## half-Heusler ZrPdGe (space group F-43m)
r2SCAN+rVV10 results
volume: 19.1 Å³ per atom

## Ca<sub>3</sub>Be<sub>4</sub>P<sub>4</sub>F<sub>2</sub> (space group I4/mmm)
DFT (r2SCAN) results
volume: 15.0 Å³ per atom

## SrHfSiO5 (space group C2/c)
DFT (r2SCAN) results
volume: 13.3 Å³ per atom

## sodium mercury telluride Na<sub>6</sub>HgTe<sub>3</sub> (space group P4/nmm)
r2SCAN+rVV10 results
volume: 29.7 Å³ per atom

## ilmenite-type LiAsO3 (space group R-3)
r2SCAN+rVV10 results
volume: 9.3 Å³ per atom
observed: volume = 9.48 Å³/atom (diffraction)

## VO<sub>2</sub>(OH) (space group P2<sub>1</sub>/c)
r2SCAN+U+rVV10 results
volume: 9.9 Å³ per atom

## Mn5CdSb3 (space group P4/nmm)
DFT (r2SCAN) results
volume: 20.1 Å³ per atom

## copper zinc rhodium oxide CuZn<sub>2</sub>RhO<sub>4</sub> (space group P-3m1)
hybrid DFT (HSE06) results
volume: 11.8 Å³ per atom

## Be<sub>3</sub>B<sub>2</sub>O<sub>3</sub>N<sub>2</sub> (space group R3m)
DFT (r2SCAN) results
volume: 6.4 Å³ per atom

## Ca<sub>3</sub>Eu<sub>2</sub>C<sub>3</sub>P<sub>2</sub> (space group Pnma)
DFT (r2SCAN) results
volume: 19.7 Å³ per atom

## Mn3(AsO4)2 (space group P4332)
hybrid DFT (HSE06) results
volume: 11.8 Å³ per atom
observed: Mn3(AsO4)2 (P21/c): volume = 13.01 Å³/atom (293 K, diffraction)

## Zr<sub>32</sub>Au<sub>14</sub>C<sub>16</sub>PS (space group Amm2)
DFT (r2SCAN) results
volume: 16.8 Å³ per atom

## Ag12Al5B (space group Amm2)
DFT (r2SCAN) results
volume: 16.2 Å³ per atom

## Ba<sub>3</sub>Nb<sub>6</sub>Si<sub>4</sub>O<sub>26</sub> (space group P-62m)
DFT (r2SCAN) results
volume: 14.0 Å³ per atom
observed: volume = 14.04 Å³/atom (diffraction)

## Ti3Pt2CuInSn2 (space group Imm2)
DFT (r2SCAN) results
volume: 19.3 Å³ per atom

## Rb4Y3BiO8 (space group P63/mmc)
r2SCAN+rVV10 results
volume: 17.2 Å³ per atom

## Pd2Cd3 (space group P2/m)
r2SCAN+rVV10 results
volume: 17.4 Å³ per atom

## TlBO2 (space group P41)
DFT (r2SCAN) results
volume: 16.1 Å³ per atom
observed: volume = 15.91 Å³/atom (diffraction)

## Rb<sub>5</sub>Li<sub>4</sub>CuMg<sub>2</sub>Zn<sub>3</sub>TeS<sub>9</sub> (space group Imm2)
r2SCAN+rVV10 results
volume: 22.4 Å³ per atom

## MgZr3N4 (space group I4/mmm)
DFT (r2SCAN) results
volume: 11.7 Å³ per atom

## KLa2SbTe2 (space group P-3m1)
r2SCAN+rVV10 results
volume: 37.2 Å³ per atom

## Cs<sub>2</sub>GeSb<sub>2</sub> (space group Ibam)
r2SCAN+rVV10 results
volume: 43.3 Å³ per atom

## CdPoO<sub>3</sub> (space group R-3)
DFT (r2SCAN) results
volume: 14.6 Å³ per atom

## Dy<sub>6</sub>H<sub>8</sub>O<sub>3</sub>Cl<sub>4</sub> (space group P3m1)
r2SCAN+rVV10 results
volume: 14.3 Å³ per atom